boron phosphide, 2D slab by HSE06 -> calculated bandgap energy 1.37 eV
CoCu3 in Pmmm, +3% biaxial strain in the (001) plane, other dimensions held by PBEsol -> calculated bandgap energy 0.00 eV
RhCo₂Ni in P3m1 by r2SCAN -> DOS within ~0.2 eV of EF 0.830 states/eV per atom, mean magnitude of the group velocity on the Fermi surface 3.515 10⁵ m/s, spin polarization near the Fermi level -60.74 %, largest on-site spin moment 1.977 μB
zinc(II) oxide in P4₂/mnm by PBE (remark: doubtful: it includes the strain energy of another functional's geometry) -> energy relative to zinc blende 15.41 meV atom⁻¹
ordered PtGe₀.₅Si₀.₅ in Pmc2₁, (001)-plane biaxial strain: -1.5% by r2SCAN -> V/N 15.6 Å³/atom
ordered MoS₀.₅Se₁.₅ in P3m1 by HSE06@PBE -> calculated minimum direct energy gap 1.687 eV
yttrium tantalate in P4̄m2 by MACE-MPA-0 (machine-learned potential) -> V/N 11.7 Å³/atom [experimental value: YTaO4 (P2/c): volume 12.21 Å³/atom (diffraction)]
PtMoSe₃Te in P3m1 by MACE-MPA-0 (machine-learned potential) (remark: doubtful: it includes the strain energy of another functional's geometry) -> formation energy from the elements -0.23 eV per atom
HfZr₂SiO₈ in Pmmm by HSE06@PBE -> calculated bandgap energy 3.56 eV
ordered ZrCoSb₀.₇₅As₀.₂₅ in P4̄3m by PBE -> stiffness matrix element C44 67.85 GPa, VRH Poisson's ratio 0.263, longitudinal wave velocity of the polycrystalline aggregate 5.553 km/s, polycrystalline shear wave velocity 3.151 km/s, elastic Debye temperature θD 395.5 K
beta-iron(II) sulfate, +3% strain along [001], no Poisson relaxation by PBEsol -> mean nearest-neighbor separation 1.572 Å, d_min(S–first shell) 1.477 Å, first-shell S bond distance (max.) 1.514 Å
ordered VNiSn₀.₂₅Si₀.₇₅ in P4̄3m, -2.4% uniaxial deformation along [111] by LDA (remark: doubtful) -> DOS within ~0.4 eV of EF 0.959 states/eV per atom, spin polarization near the Fermi level 67.54 %
rock-salt InSe in Fm-3m by r2SCAN -> stiffness matrix element C44 16.17 GPa
Li2CaSiO4 in I-42m, at 10 GPa by PBEsol -> volume change -8.310 %
B20 osmium monosilicide by PBEsol -> min. optical phonon freq. at Γ (imag. as negative) 119.6 cm⁻¹
ZnCNi₃ in Pm3̄m by PBEsol -> DOS within ~0.2 eV of EF 0.808 states/eV per atom
B₂NP in R3m, +2.4% uniaxial deformation along [0001] by PET-MAD-S 1.6 (machine-learned potential) -> min. optical phonon freq. at Γ (imag. as negative) 313.1 cm⁻¹
In4Te2SeS in Fmm2 by PBEsol -> V/N 28.3 Å³/atom
ordered Cs₀.₅Li₀.₅Te in P6₃/mmc, at 1.5 GPa by optB88-vdW -> calculated bandgap energy 0.00 eV
GeSb2STe3, sheet, +3% uniaxial strain in its plane, at right angles to a shortest lattice vector, other dimensions held by GLLB-SC -> effective mass of electrons 0.15 m0
NaBaTiBiO₆ in F4̄3m, -2% uniaxial deformation along [001] by PBEsol -> strain energy 4.918 meV atom⁻¹, σ (uniaxial, tension positive) -5.858 GPa
BiFeO3 in R3c, +0.5% biaxial strain in the (0001) plane by PET-OMat-S (machine-learned potential) (remark: not the ground state) -> strain energy 0.568 meV atom⁻¹, average of the two in-plane principal stresses (tension taken as positive) 1.410 GPa
Ag2Al2Se3Te in C2 by PET-MAD-S 1.6+D3(BJ) (machine-learned potential) -> V/N 25.6 Å³/atom
GaAl₅PAs₅ in Cm, constrained to the InAl₅PAs₅ lattice by r2SCAN -> mean nearest-neighbor separation 2.458 Å, average Ga-site bond length (4 nearest neighbors) 2.479 Å
Si₄CGe₃ in Amm2, +1% uniaxial deformation along [010] by PBEsol -> first-shell C bond distance (max.) 2.116 Å, mean ε_trans -0.278 %
ordered Ge₀.₅Si₀.₅O₂ in C2, (010)-plane biaxial strain: +1% by HSE06 -> calculated minimum direct energy gap 5.706 eV
molybdenum monocarbide in P6₃/mmc by r2SCAN -> crystal density 8.546 g cm⁻³, mean nearest-neighbor separation 2.205 Å, lattice constant a 2.916 Å, lattice constant c 5.697 Å, average C-site bond length (6 nearest neighbors) 2.205 Å [experimental value: MoC (hexagonal): density 8.78 g/cm³]
Ge5Si7 in P3m1, -0.5% biaxial strain in the (10-10) plane by PBE -> lattice constant c 19.38 Å, crystal density 3.597 g cm⁻³, mean nearest-neighbor separation 2.394 Å, d_min(Si–first shell) 2.371 Å, first-shell Si bond distance (max.) 2.428 Å, lattice strain perpendicular to the (101̄0) planes 0.208 %
TaTiN₂ in P4/mmm, (001)-plane biaxial strain: +1.6% by PBEsol -> DOS within ~0.2 eV of EF 0.423 states/eV per atom, mean magnitude of the group velocity on the Fermi surface 8.678 10⁵ m/s
BaPbSn₂O₆ in P4/mmm, sheared by +1.2% between the [110] and [001] axes by PBEsol -> mean nearest-neighbor separation 2.209 Å, d_min(Pb–first shell) 2.863 Å, first-shell Pb bond distance (max.) 2.897 Å
In₃Al₂GaSe₆, 2D slab, in-plane εxx = εyy = +2.25% by PBEsol -> mean nearest-neighbor separation 2.564 Å, distance between the outermost atomic planes 5.035 Å, d_min(Ga–first shell) 2.560 Å, first-shell Ga bond distance (max.) 2.630 Å
ZrSi5C6 in P3m1 by PBEsol -> formation energy from the elements -0.14 eV per atom